In2NAs (P3m1) by PET-OMat-S (machine-learned potential) (remark: without LO-TO splitting) -> maximum zone-center phonon frequency (no LO-TO splitting) 488 cm⁻¹
Fr2PdH6 (Fm-3m), at 4 GPa by r2SCAN meta-GGA (remark: without LO-TO splitting) -> maximum zone-center phonon frequency (no LO-TO splitting) 2004 cm⁻¹
LiTaPtZn (F-43m) by PET-OMat-S (machine-learned potential) (remark: without LO-TO splitting) -> maximum zone-center phonon frequency (no LO-TO splitting) 406 cm⁻¹
CsMg4As3 (P4/mmm) by PBEsol+D3(BJ) (remark: without LO-TO splitting) -> maximum zone-center phonon frequency (no LO-TO splitting) 320 cm⁻¹
CdSn2ZnTe4 (C2/m) by r2SCAN meta-GGA (remark: without LO-TO splitting) -> maximum zone-center phonon frequency (no LO-TO splitting) 130 cm⁻¹
Cs3RbAs4H4 (P1), at 1 GPa by r2SCAN meta-GGA (remark: without LO-TO splitting) -> maximum zone-center phonon frequency (no LO-TO splitting) 2026 cm⁻¹
orthorhombic antimony(III) selenide, -2% (010) biaxial strain by rVV10 (remark: without LO-TO splitting) -> maximum zone-center phonon frequency (no LO-TO splitting) 203 cm⁻¹; vs experiment: unstrained Sb2Se3 (orthorhombic Pbnm, Pnma): highest zone-centre phonon = 213.3 cm⁻¹ (single crystal, Raman spectroscopy)
Ti2WAl (P4/mmm) by PET-OMat-S (machine-learned potential) (remark: without LO-TO splitting) -> maximum zone-center phonon frequency (no LO-TO splitting) 300 cm⁻¹
tungstic oxide (P-421m), -0.75% (001) biaxial strain by MACE-MPA-0 (machine-learned potential) (remark: without LO-TO splitting) -> maximum zone-center phonon frequency (no LO-TO splitting) 997 cm⁻¹
YRuRhAs2 (I-4m2) by HSE06 hybrid DFT (remark: without LO-TO splitting) -> maximum zone-center phonon frequency (no LO-TO splitting) 301 cm⁻¹
Mg2Cd3ZnO6 (C2) by DFT (PBEsol) (remark: without LO-TO splitting) -> maximum zone-center phonon frequency (no LO-TO splitting) 625 cm⁻¹
Ga4NP2As (Pmm2), fixed Ga4NP2Sb cell by r2SCAN meta-GGA (remark: without LO-TO splitting) -> maximum zone-center phonon frequency (no LO-TO splitting) 439 cm⁻¹
NbCu2Al (P4mm) by DFT (PBEsol) (remark: without LO-TO splitting) -> maximum zone-center phonon frequency (no LO-TO splitting) 319 cm⁻¹
TiNbMoAl5 (P4/mmm) by PET-OMat-S (machine-learned potential) (remark: without LO-TO splitting) -> maximum zone-center phonon frequency (no LO-TO splitting) 331 cm⁻¹
Au2Cu3In (P-6m2) by DFT (PBEsol) (remark: without LO-TO splitting) -> maximum zone-center phonon frequency (no LO-TO splitting) 245 cm⁻¹
In3Ga5Se5S3 (P3m1), +0.75% (0001) biaxial strain by rVV10 (remark: without LO-TO splitting) -> maximum zone-center phonon frequency (no LO-TO splitting) 289 cm⁻¹
Sn6O (P-31m) by r2SCAN meta-GGA (remark: without LO-TO splitting) -> maximum zone-center phonon frequency (no LO-TO splitting) 128 cm⁻¹
MnNi7 (Fm-3m) by DFT (PBEsol) (remark: without LO-TO splitting) -> maximum zone-center phonon frequency (no LO-TO splitting) 313 cm⁻¹
SrZrBi2O8 (C2/m) by DFT (PBEsol) (remark: doubtful: it relaxed to a cell whose proportions differ from the given one's by over 8%; without LO-TO splitting) -> maximum zone-center phonon frequency (no LO-TO splitting) 695 cm⁻¹
AlGaNP (P1), +0.75% [100] uniaxial strain by DFT (PBEsol) (remark: without LO-TO splitting) -> maximum zone-center phonon frequency (no LO-TO splitting) 658 cm⁻¹
In6PSb5 (C222), [100]–[010] shear strain: +6.75% by PET-MAD-S 1.6+D3(BJ) (machine-learned potential) (remark: without LO-TO splitting) -> maximum zone-center phonon frequency (no LO-TO splitting) 294 cm⁻¹
m-lanthanum orthoniobate by r2SCAN meta-GGA (remark: without LO-TO splitting) -> maximum zone-center phonon frequency (no LO-TO splitting) 803 cm⁻¹; vs experiment: highest zone-centre phonon = 803 cm⁻¹ (at room temperature, by Raman spectroscopy, on a polycrystal)
CaPtAgGe2 (I-4m2) by HSE06 hybrid DFT (remark: without LO-TO splitting) -> maximum zone-center phonon frequency (no LO-TO splitting) 242 cm⁻¹
Sn3GeSi6 (R3m), [0001]–[11-20] shear strain: +2.25% by DFT (PBEsol) (remark: without LO-TO splitting) -> maximum zone-center phonon frequency (no LO-TO splitting) 453 cm⁻¹